Task: estimate the r²SCAN result for MnNiAs (space group No. 129).
Answer: V/N 14 Å3/atom

Q: What does r²SCAN+rVV10 give for Ge4SbTe4 (space group No. 156)?
A: The V/N is 28 Å3/atom.

Q: What does r²SCAN give for triiron nitride (space group No. 20)?
A: The V/N is 10 Å3/atom.
In experiments on Fe3N (P6322), the volume is 10.58 Å³/atom (diffraction).

Q: What does r²SCAN+rVV10 give for Re2Os3Ag (space group No. 187)?
A: The V/N is 15 Å3/atom.

Q: What does r²SCAN give for Mn4GeSi3 (space group Pm)?
A: The V/N is 14 Å3/atom.

Task: estimate the r²SCAN result for La2NbIr3Be12 (space group P6/mmm).
Answer: V/N 12 Å3/atom

Task: estimate the r²SCAN result for TlBa6Zr6TaO21 (space group R-3).
Answer: V/N 15 Å3/atom

Task: estimate the HSE result for GaPON2 (space group C2/m).
Answer: V/N 9 Å3/atom